## TaNbO4F2 (space group Pmmm), 3 + 3 superlattice
SevenNet-l3i5 (machine-learned potential) results
formation energy: -2.8 eV atom⁻¹

## GaAlBiSb (space group P3m1), (2,2) superlattice
PBEsol results
crystal density: 5.849 g/cc
average nearest-neighbour interatomic distance: 2.691 angstrom
lattice parameter along the a axis: 4.396 angstrom
length of lattice vector c: 14.50 angstrom
average nearest-neighbor distance around Bi (CN = 4): 2.722 angstrom
average nearest-neighbor distance around Sb (CN = 4): 2.680 angstrom

## HfZrN2 (space group P-6m2)
LDA results
formation energy: -2.1 eV atom⁻¹

## NaInSe₂ (space group I4̄2d)
r2SCAN results
mean atomic volume: 30 Å^3/atom
experimental value: NaInSe2 (R-3m): volume = 23.79 Å³/atom (diffraction)

## Sb₂Se₂Te, isolated sheet, parallel bilayer, Se-on-Se stacking
HSE06 results
ionization potential (IP): 5.6 eV

## cadmium iodide, isolated sheet
HSE06@PBE results
CBM depth below vacuum: 3.6 eV

## ZrSnSe₂S₂ (space group P3m1), (4,4) superlattice
r2SCAN results
effective mass of electrons: 0.50 m0

## WSSe, isolated sheet, two stacked monolayers, same orientation, selenium over hollow sites
HSE06 results
remark: doubtful
CBM depth below vacuum: 4.4 eV

## CaCl2, sheet, two layers, parallel, Cl over Ca
PET-OMAD-S+D3(BJ) (machine-learned potential) results
bilayer E_bind per unit area: 0.263 J m-2

## BaSrZrSnO₆ (space group P4/mmm), (2,2) superlattice
rigid-ion Morse (force field) results
C44: 82.52 GPa
Poisson's ratio (Voigt–Reuss–Hill average): 0.256
isotropic aggregate VP: 6.919 km s⁻¹
polycrystalline transverse sound velocity: 3.960 km s⁻¹
Debye temperature ΘD from the average sound velocity: 541.1 K

## Bi2SeTe2, sheet, two layers, parallel, Te over Te
PBE+D3(BJ) results
calculated direct band gap: 0.584 eV

## ordered Cd₀.₅Mg₀.₂₅Zn₀.₂₅Te (space group I4̄), (1,1) superlattice
PBEsol results
effective mass of electrons: 0.10 m0

## CoCu (space group P4/nmm), (2,2) superlattice
PBE results
formation energy: 0.1 eV atom⁻¹

## fct PtFe
SevenNet-0 (machine-learned potential) results
mean atomic volume: 14 Å^3/atom
experimental value: volume = 13.70 Å³/atom (diffraction)

## ordered SnS₀.₅Se₀.₅ (space group P3m1)
PBE results
remark: doubtful
density of states within about 0.4 eV of the Fermi energy: 0.087 states/eV per atom

## ordered Hg₀.₅Zn₀.₅Se₀.₅Te₀.₅ (space group R3m)
PBEsol results
lattice parameter along the a axis: 4.315 angstrom
length of lattice vector c: 21.03 angstrom
crystal density: 6.945 g/cc
average nearest-neighbour interatomic distance: 2.538 angstrom
average nearest-neighbor distance around Hg (CN = 4): 2.694 angstrom

## TiNbCu₂Al₄ (space group P4̄m2)
PET-OMAD-S (machine-learned potential) results
C44: 52.06 GPa
highest zone-center phonon frequency of the computed cell: 367.2 cm^-1

## Pd2Cu2InSnBi2 (space group P3m1), 1 + 1 superlattice
PET-MAD-S 1.6 (machine-learned potential) results
formation energy: -0.2 eV atom⁻¹

## NbS2, sheet, two layers, turned 180°, S over Nb
PBE results
density of states within about 0.2 eV of the Fermi energy: 0.845 states/eV per atom

## ordered Ba₀.₅Sr₀.₅HfO₃ (space group Fm3̄m)
PBE results
mean atomic volume: 14 Å^3/atom

## alpha-Ti (space group P63/mmc)
TPSS results
isotropically averaged Drude plasma energy: 3.958 eV
unscreened plasma energy in the basal plane: 3.884 eV
Drude ħω_p (c-axis component): 4.103 eV
mean ρ0 × λ over crystal directions: 11.44 10⁻¹⁶ Ω m²
in-plane ρ0 × λ (⊥ c): 12.70 10⁻¹⁶ Ω m²
ρλ along the c-axis: 9.546 10⁻¹⁶ Ω m²
experimental value: plasma energy = 2.52 eV (Drude fit by eye to infrared optical constants)

## Ba₃SrBiSb (space group Imm2), (1,1) superlattice
PBEsol results
density of states within about 0.4 eV of the Fermi energy: 0.531 states/eV per atom

## indium(III) telluride, isolated sheet
LDA results
density of states within about 0.2 eV of the Fermi energy: 0.410 states/eV per atom

## In₄N₂SbAs (space group Pmm2), (1,1) superlattice
r²SCAN+D4 results
remark: doubtful: it includes the strain energy of another functional's geometry
formation energy: 0.1 eV atom⁻¹